Calculated properties

| crystal | symmetry | system | functional | result | observed |
|---|---|---|---|---|---|
| In5P2As3 | Imm2, #44 | - | PBE0 | calculated lowest direct band-gap energy E_dir 1.254 eV | In5P2As3 (alloy, F-43m): band gap = 0.79 eV (film, 77 K, photoluminescence) |
| GeSnS2 | P4mm, #99 | at 4 gigapascals | rev-vdW-DF2 | calculated VBM–CBM gap 0.00 eV | - |
| GeSi3 | R3m, #160 | - | r2SCAN | formation energy per atom 0.01 eV per atom | - |
| BaAu4Bi2 | R-3m | -1% biaxial strain in the (0001) plane | PBE | relative change in the (0001) interplanar spacing 1.341 % | - |